C7H11NO3S (Cc): theory against experiment

Volume: expt.: 8.60 Å³/atom (150 K, diffraction) | calculated: r²SCAN+rVV10 8.2 Å³/atom